DFT results

According to B3PW91, ScGaAl2N4 (space group Cmmm) (-1% biaxial strain in the (100) plane) has a calculated smallest direct gap of 3.881 eV.

According to TASK, LiMgN3O6 (space group R3m) has a calculated smallest direct gap of 3.001 eV.

According to DD-RSH-CAM, anticotunnite lithium oxide has a calculated smallest direct gap of 9.706 eV.

As measured, Kr (Fm-3m) at ambient pressure has a band gap of 11.59 eV. At the LDA level, krypton (space group Pm-3n) (pressure: 3 GPa) shows a calculated smallest direct gap of 6.536 eV.